DFT results

SevenNet-0 (machine-learned potential) gives Nb3Cu in Cmmm a mean atomic volume of 17.1 Å³/atom.
PET-MAD-S 1.6+D3(BJ) (machine-learned potential) gives orthorhombic CsCuSe in Cmcm, orthorhombic a mean atomic volume of 35.6 Å³/atom.
PBEsol predicts that Ti5Mo3 in P4/mmm has a mean atomic volume of 15.8 Å³/atom.
SCAN+rVV10 gives tetragonal ScBiTe in P4/nmm, tetragonal a mean atomic volume of 26.8 Å³/atom.
optB88-vdW predicts that Pt in Im-3m has a mean atomic volume of 16.0 Å³/atom. Experiment gives Pt (Fm-3m) a volume of 15.08 Å³/atom (diffraction).
PBEsol gives monoclinic ordered Zr₀.₅Ti₀.₅Si₀.₇₅Ge₀.₂₅Te in Cc, monoclinic a mean atomic volume of 19.9 Å³/atom.
MACE-MPA-0 (machine-learned potential) gives hexagonal FeAg₂Al₃Ga₃ in P6̄2m, hexagonal a mean atomic volume of 15.7 Å³/atom.
r2SCAN predicts that NbS in I41md has a mean atomic volume of 15.6 Å³/atom. Measurements on NbS (P-6m2) find a volume of 15.55 Å³/atom (diffraction).